Task: estimate the PW91 result for InAuAgSb in P3m1.
Answer: volume per atom 24 Å^3/atom

Q: What does DFT (PBEsol) give for ScInSi2O7 in C2?
A: The volume per atom is 12 Å^3/atom.

Q: What does PBE+D4 give for wurtzite CdSe in P63mc?
A: The volume per atom is 29 Å^3/atom.
When CdSe (P63mc) is measured, the volume is 28.05 Å³/atom (diffraction).

Q: What does Vashishta (force field) give for ZB InP (+1% biaxial strain in the (111) plane)?
A: The volume per atom is 26 Å^3/atom.
Experimentally, unstrained InP (F-43m) has a volume of 25.41 Å³/atom (diffraction).

Q: What does DFT (PBEsol) give for Si2N2O in Cmc2_1 (at 6 GPa)?
A: The volume per atom is 11 Å^3/atom.
Experimentally, Si2N2O (Cmc21) at ambient pressure has a volume of 11.70 Å³/atom (diffraction).

Task: estimate the PET-MAD-S 1.6+D3(BJ) (machine-learned potential) result for hexagonal Li3P in P6_3/mmc (-1% biaxial strain in the (11-20) plane).
Answer: volume per atom 14 Å^3/atom
Experimentally, unstrained Li3P (P63/mmc) has a volume of 14.63 Å³/atom (167 K, diffraction).

Task: estimate the DFT (PBEsol) result for body-centered cubic Rb (at 6 GPa).
Answer: volume per atom 45 Å^3/atom
Experiment gives Rb (Im-3m) at ambient pressure a volume of 88.23 Å³/atom (77 K, diffraction).

Task: estimate the rSCAN result for BeTe in F-43m.
Answer: volume per atom 23 Å^3/atom

Q: What does PET-OMAD-S (machine-learned potential) give for AlB2-type HfB2 in P6/mmm (at 5 GPa)?
A: The volume per atom is 10 Å^3/atom.
When HfB2 (P6/mmm) at ambient pressure is measured, the volume is 9.90 Å³/atom (diffraction).

Task: estimate the DFT (PBE) result for Ge2SiC in P-4m2 (-1.5% biaxial strain in the (001) plane).
Answer: volume per atom 17 Å^3/atom

Task: estimate the PET-OMAD-S (machine-learned potential) result for NaTl-type LiCd in Fd-3m.
Answer: volume per atom 18 Å^3/atom

Task: estimate the PET-MAD-S 1.6 (machine-learned potential) result for Au2S in Pn-3m (at 2 GPa).
Answer: volume per atom 24 Å^3/atom
As measured, Au2S (Pn-3m) at ambient pressure has a volume of 21.09 Å³/atom (diffraction).